Computed values

Experimentally, KF (Fm-3m) has a volume of 19.11 Å³/atom (diffraction). With PBE, we obtain for KF (potassium fluoride) in No. 225 a volume of 19.8 Å³/atom. With PBEsol, we obtain for SiGe5N8 in No. 6 (+1.5% biaxial strain in the (001) plane) a mean electron effective mass of 0.28 m_e. Measurements on Sb (Pm-3m) find a volume of 31.55 Å³/atom (diffraction). With PBEsol, we obtain for Sb (elemental antimony) in No. 221 a volume of 28.9 Å³/atom. Calculations on ScGe2SbS5 in No. 156 with HSE06 yield a calculated smallest direct gap of 1.092 eV.